Calculated properties

Compound	Space group	Case	Theory	Remark	Result	lab value
aminopyrazine-pillared Ni[Pt(CN)4] framework	-	-	our DFT code (PBE-D4)	-	binding of SO2 74.9 kJ/mol; binding of CO2 40.7 kJ/mol; largest sphere that passes 3.9 Å; empty share of the volume 48.3 %	-
BaBe3O4	R3	-	DFT-r2SCAN	-	theoretical band gap 4.26 eV	-
La2Os2Cl (0001) surface	P-6m2, no. 187	-	DFT-r2SCAN	-	work function 2.95 eV	-
Bi2MgO6	P42/mnm	-	r²SCANh	-	theoretical least direct gap 0.97 eV; density 7.93 g/cm³	band gap = 1.8 eV (powder, optical band gap)
BaSnSi3O9	P-6c2, no. 188	-	DFT-r2SCAN	-	density 4.12 g/cm³; energy above competing phases -28 meV/atom; cohesive energy 6.10 eV/atom	-
Cs3BiV2O8	P-3m1, no. 164	-	BEEF-vdW	-	net moment 0.00 μB per atom	-
LiNbO2	P6_3/mmc, no. 194	-	DFT-r2SCAN	-	volume 9.5 Å³ per atom	volume = 9.66 Å³/atom (diffraction)
RbLaNb2O7	Imma, no. 74	-	DFT-r2SCAN	-	density 5.16 g/cm³; energy above competing phases 11 meV/atom; cohesive energy 6.50 eV/atom	-
La2TiTeS4	Pnma, no. 62	-	r²SCAN+rVV10	-	energy of formation -1.99 eV per atom	-
Rb3RaH5	P-3m1, no. 164	-	DFT-r2SCAN	-	net moment 0.00 μB per atom	-
MgHF	Pmn2_1, no. 31	-	r²SCAN+rVV10	-	net moment 0.00 μB per atom	-
C15 Laves phase TaV2	-	-	DFT-r2SCAN	-	energy of formation -0.12 eV per atom	-
NaVO2(OH)2	Fdd2, no. 43	-	DFT-r2SCAN	-	density 2.64 g/cm³; energy above competing phases 40 meV/atom; cohesive energy 4.64 eV/atom	-
Th2Ir2Pb	P4/mbm, no. 127	-	DFT-r2SCAN	-	volume 23.6 Å³ per atom	-
Os2TaAl	Fm-3m, no. 225	-	DFT-r2SCAN	-	net moment 0.00 μB per atom	-
Si5Ge3/Ge3Sn with Ge3Sn under −1.2% strain	-	-	our DFT code (PBE)	positive if it keeps its carrier in the second material	valence band offset 0.554 eV; conduction band offset 0.291 eV	-
Zn2HfTiN4	Pm	-	a fit to the RPA's screening (on r²SCAN's bands)	-	inverse range of the screening 1.47 Å⁻¹	-
Ti on 3-plane ZnS on Si(110)	-	-	our DFT code (PBE)	-	electron barrier 0.880 eV; work of separation 0.807 J/m²; pinning slope S 0.18	-
SrTh2Au2Si4	P-6m2	(0001) surface	DFT-PBE	-	surface energy 0.98 J/m²	-
Ni2B (112) surface	I4/mcm, no. 140	nonmagnetic calculation	r²SCAN+rVV10	-	surface energy 2.87 J/m²	-
SnS2 (001) surface	P4_2/nmc, no. 137	-	r²SCAN+rVV10	-	surface energy 0.15 J/m²	-
CuAl2-type Ta2Ni	I4/mcm	(211) surface, no spin	DFT-r2SCAN	-	work function 4.45 eV	-
NV⁻ center with two Ge cap atoms in 3C-SiC containing 2.54% ¹³C and 0.5% ²⁹Si under (0, +0.6, 0)% strain	-	-	VASP (HSE06) and PyCCE	-	nuclear memories per centre 0.375; Ramsey time T2* 3.01 µs; Hahn-echo time T2 1.54 ms	-
TaCo2Ni	C2/m, no. 12	-	DFT-r2SCAN	-	volume 11.9 Å³ per atom	-